With HISS, we obtain for a neutral Pd vacancy (13-fold site) in La2Rh2Pd4B (P4/mmm) (36-atom cell) a DOS within ~0.4 eV of E_F of 0.155 states/eV per atom.

Calculations on Nb2WS4Se2 (Cm, no. 8) with rVV10 (remark: without LO-TO splitting) yield a highest optical phonon frequency at Γ of 366 cm^-1.

With r2SCAN, we obtain for BaZn2Sb2 (P-3m1, no. 164) a cell length a of 4.583 angstrom, a lattice constant c of 8.013 angstrom, a crystal density of 5.829 g/cm³, an average nearest-neighbour interatomic distance of 2.881 angstrom and a mean Zn–neighbor distance (4 nearest neighbors) of 2.746 angstrom.

Calculations on the (100) face of anti-K2NiF4-type K4OBr2 (10.2 Å thick) with r2SCAN+D4 yield a surface formation energy of 0.24 J/m^2.

Calculations on Cu substituting for Au in A15 Ta3Au (Pm-3n) (1 in 8) with r2SCAN yield a cell length a of 5.197 angstrom, an average distance from the dopant site to its 12 nearest neighbors of 2.830 angstrom and a relative change in volume per atom of -0.755 %.

Calculations on the (11-20) face of BaIrO3 (P63mc, no. 186) (11.4 Å thick) with r2SCAN yield an average nearest-neighbour interatomic distance of 2.153 angstrom, a height difference between the highest and lowest nuclei in the film of 10.94 angstrom and a minimum interatomic distance of 1.962 angstrom.

Calculations on a neutral Si-on-Ge antisite (site 1 of 8) in Sn7SiGe8 (P1) (32-atom cell, from the pure elements) with SG4 (remark: doubtful: it includes the strain energy of another functional's geometry) yield a ΔE_f of 0.23 eV.

In experiments on WO2 (P21/c), the work function is 4.95 eV. Calculations on the (110) face of WO2 (Fm-3m, no. 225) (6.9 Å thick) with OFR2 yield a WF of 3.92 eV.

Calculations on Co_Rh in RhPtGe (F-43m, no. 216) (1-in-8 replacement) with r2SCAN-L yield a DOS within ~0.4 eV of E_F of 0.404 states/eV per atom.

Calculations on an ultrathin sheet of RuS with HSE06 (remark: doubtful) yield a WF of 4.83 eV.

Calculations on the (100) face of V2MoO6 (P42/mnm, no. 136) (9.3 Å thick) with r2SCAN yield a WF of 5.87 eV.

With MVS, we obtain for an ultrathin sheet of Zr3TiSe2Te6 (P2/m, no. 10) (thickness 1 layer) a DOS within ~0.2 eV of E_F of 0.216 states/eV per atom.

Calculations on Ir2S3 (Pbcn, no. 60) with optB88-vdW yield a calculated band-gap energy of 0.83 eV.

With PBEsol, we obtain for the (100) face of TaVMo (P4/nmm, no. 129) (4.7 Å thick) a DOS within ~0.2 eV of E_F of 1.109 states/eV per atom.

With MACE-MPA-0 (machine-learned potential), we obtain for U3PdPt2In3 (P-6) a modulus of rigidity (Hill average) of 31.67 GPa, a Hill Young's modulus E_H of 86.30 GPa, a highest phonon frequency at q = 0 for the cell used in the calculation of 170.5 cm^-1, a ΔE_mix vs. P-62m UPdIn and P-62m UPtIn of 11.41 meV per atom, a Poisson's ratio (Voigt–Reuss–Hill average) of 0.362 and a longitudinal wave speed c_L in a polycrystal of 3.347 km s⁻¹.

Calculations on the (0001) face of Ba3RhC3N3 (P63/m, no. 176) (11.5 Å thick) with optPBE-vdW yield a WF of 2.36 eV.

With PBEsol, we obtain for a neutral Pt vacancy (site 3 of 4) in Pt2GeSi (Pmc21) (32-atom cell, from the pure elements) a ΔE_f of 1.65 eV.

With LDA, we obtain for a (001)-cut slab of MoNi2 (thickness ≈ 11 Å, Pt substituted for the outermost Ni) a WF of 4.98 eV.

Calculations on the (110) face of SrLa2 (I4/mmm, no. 139) (5.3 Å thick) with r2SCAN+SOC yield a surface formation energy of 0.60 J/m^2.

When AgCNS (C2/c) is measured, the band gap is 3.4 eV (powder, nanostructure, diffuse reflectance). Calculations on Sb_S in AgCNS (Pnnm, no. 58) (1-in-16 replacement) with r2SCAN (remark: doubtful: the cell isn't fully relaxed) yield a calculated width of the largest electronic gap close to E_F of 1.880 eV and a calculated electronic gap between occupied and empty levels of 0.470 eV.

With mBEEF, we obtain for the (010) face of CuAl2Se3I (Cm, no. 8) (9.7 Å thick) (remark: doubtful: it includes the strain energy of another functional's geometry) a surface formation energy of 0.43 J/m^2.

Calculations on Y3PtPd2Sn3 (P-62m, no. 189) with r2SCAN yield a DOS within ~0.2 eV of E_F of 0.314 states/eV per atom.

Calculations on the (10-10) face of Sc2Ir3Ga (P-3m1, no. 164) (3.8 Å thick) with rev-vdW-DF2 (remark: doubtful) yield a DOS within ~0.2 eV of E_F of 0.384 states/eV per atom.

With BEEF-vdW, we obtain for Ni substituting for Mn in LaMnO3 (Pnma) (1 in 8) (remark: doubtful: the moment doesn't fit the electron count, so bands are partly filled on this k-mesh) a total spin magnetic moment of the cell of 28.71 Bohr magnetons and a largest on-site spin moment of 3.793 Bohr magnetons.

With SevenNet-0 (machine-learned potential), we obtain for In_Sn^{0} in Ni8InSn2 (Immm, no. 71) (33-atom cell, μ_i = μ_i(pure element)) a ΔE_f of 0.52 eV.

Calculations on a neutral Ge-on-Se antisite (site 1 of 7) in Sn2Ge2SSe7 (P3m1) (36-atom cell, from the pure elements) with r2SCAN+D3(BJ) (remark: doubtful: a label or description may not fit the structure that was computed) yield a ΔE_f of 0.95 eV.

Calculations on P_O (3-fold site) in monoclinic fergusonite LuNbO4 (1-in-16 replacement) with SCAN+rVV10 yield a total spin magnetic moment of the cell of 1 Bohr magnetons and a largest on-site spin moment of 0.308 Bohr magnetons.

With r2SCAN, we obtain for Mo_Ru in B2 RuAl (Pm-3m, no. 221) (1-in-16 replacement) (remark: doubtful: the result may have an error that comes from the set-up or the analysis) an average distance from the dopant site to its 8 nearest neighbors of 2.673 angstrom.

Calculations on the (0001) face of Fe2Ni7 (P-31m, no. 162) (12.0 Å thick) with BEEF-vdW yield a DOS within ~0.2 eV of E_F of 1.078 states/eV per atom, a spin polarization around the Fermi energy of -71.65 % and a largest on-site spin moment of 2.704 Bohr magnetons.

With HSE06, we obtain for Cu_Mg in CaMgS2O8 (P-3m1, no. 164) (1-in-6 replacement) (remark: doubtful: it includes the strain energy of another functional's geometry) an energy of substitution of 5.56 eV.

Calculations on the (10-10) face of Ti3MoRh2 (P-3m1, no. 164) (3.8 Å thick) with PET-OMat-S (machine-learned potential) yield a surface formation energy of 2.32 J/m^2.

With SevenNet-0 (machine-learned potential), we obtain for Vac_Rh^{0} (5-fold site) in CaRh2Al2 (P4/nmm, no. 129) (30-atom cell, μ_i = μ_i(pure element)) a ΔE_f of 1.57 eV.